Task: estimate the r2SCAN+rVV10 result for an orthorhombic Mg-Ni-Sn compound MgNiSn2(100) slab [Cmmm] (9.2 Å film) (remark: doubtful: it includes the strain energy of another functional's geometry).
Answer: surface energy 1.0 J/m2

Q: What does HSE06 give for v_P^0 in cubic protactinium phosphide Pa3P4 [I-43d] (28-atom cell, Pa-rich) (remark: doubtful: it includes the strain energy of another functional's geometry)?
A: The formation energy is 0.9 eV.

Task: estimate the PBEsol result for monoclinic cesium lead bromide Cs2PbBr4 [C2/m] (remark: doubtful).
Answer: hole mass (harmonic mean over directions) 1.820 m_e

Task: estimate the r²SCAN result for a neutral P vacancy in BaPd4SnP2 [P4/mmm] (32-atom cell).
Answer: mean outward shift of the defect site's first shell of neighbours -0.052 Å and largest shift of a host atom 0.089 Å

Q: What does PET-OMAD-S (machine-learned potential) give for v_Rh^0 (5-fold site) in tetragonal rhodium germanide Rh5Ge7 [I4mm] (36-atom cell, Ge-rich)?
A: The formation energy is 1.4 eV.

Q: What does HSEsol give for a tetragonal ScGeTaO6(100) slab [P4_2nm] (4.6 Å film)?
A: The calculated smallest direct gap is 5.356 eV.

Q: What does HSE12 give for tetragonal Ti-Ru-Cu compound Ti3RuCu2 [P4/mmm]?
A: The density of states within about 0.4 eV of the Fermi level is 0.424 states/eV per atom, the spin polarisation near the Fermi level is -21.11 % and the largest spin moment on one atom is 1.113 μB.

Task: estimate the HSE06 result for V4Pd [Fmmm].
Answer: calculated band gap 0.0 eV

Task: estimate the r²SCAN result for a neutral Ge interstitial in BaRh6Ge4 [P-6m2] (33-atom cell, from the pure elements).
Answer: formation energy 3.3 eV

Q: What does HISS give for a Bi atom occupying an Ir lattice site in IrGe₄ [P3₁21] (site fraction 1/6)?
A: The density of states within about 0.4 eV of the Fermi level is 0.227 states/eV per atom.

Task: estimate the r²SCAN result for LaAgOSe [P4/nmm].
Answer: mean electron effective mass 0.29 m_e

Q: What does HSE06 give for an orthorhombic titanium tin sulfide TiSnS4(110) slab [Imma] (10.0 Å film)?
A: The calculated smallest direct gap is 1.733 eV.

Q: What does rev-vdW-DF2 give for Mg_W in monoclinic tungsten aluminum oxide WAlO4 [C2/m] (25% Mg)?
A: The calculated gap between filled and empty levels is 0.000 eV.

Q: What does PBEsol give for S substituting for Se (site 1 of 3) in Sc8As3Se4 [C2/m] (12.5% S)?
A: The density of states within about 0.4 eV of the Fermi level is 0.455 states/eV per atom.

Q: What does r2SCAN+rVV10 give for the (010) surface of MgHgS2 [Pmc21] (14.0 Å film) (remark: doubtful: it includes the strain energy of another functional's geometry)?
A: The surface energy is 0.4 J/m2.

Measurements on K2HgCl4 (Pnma) find a volume of 30.60 Å³/atom (diffraction).
Q: What does PBEsol give for monoclinic potassium mercury chloride K2HgCl4 [C2/m]?
A: The volume is 29 Å³/atom.

Q: What does rev-vdW-DF2 give for Pt_Pd in cubic V-Pd compound VPd12 [Im-3] (4.17% Pt)?
A: The density of states within about 0.4 eV of the Fermi level is 1.266 states/eV per atom.

Q: What does HSE06 give for a tetragonal strontium scandium arsenide SrScAs(100) slab [P4/nmm] (10.6 Å film)?
A: The work function is 3.1 eV.

Task: estimate the PET-MAD-S 1.6 (machine-learned potential) result for Pd_Zr in tetragonal zirconium oxide [P4_2/nmc] (1 in 16).
Answer: substitution energy 11.0 eV

Task: estimate the HSE06 result for S_Sb in monoclinic Ga5AlAs5Sb [Cm] (1 in 4) (remark: doubtful: it includes the strain energy of another functional's geometry).
Answer: substitution energy 0.1 eV

Experimentally, PbO2 (P42/mnm) has a formation enthalpy of -274.47 kJ/mol, or -0.94823 eV/atom (298 K).
Q: What does r2SCAN+rVV10 give for pyrite-type PbO2 [Pa-3]?
A: The formation energy is -1.0 eV/atom.

Q: What does rVV10 give for Zn_Ga (next to 1 Ga and 3 Se) in rhombohedral InGa3Te2Se2 [R3m] (1 in 12)?
A: The calculated gap between filled and empty levels is 0.000 eV.

Q: What does LDA give for a neutral Mg-on-Au antisite in MgScAu2 [Fm-3m] (64-atom cell)?
A: The density of states within about 0.4 eV of the Fermi level is 0.540 states/eV per atom.

Task: estimate the r²SCAN result for monoclinic YScTa2Ir4Sb3P [Pm].
Answer: hole mass (harmonic mean over directions) 0.856 m_e and energy of mixing from YScTa2Ir4Sb4 and YScTa2Ir4P4 in the Pm structure 29.80 meV/atom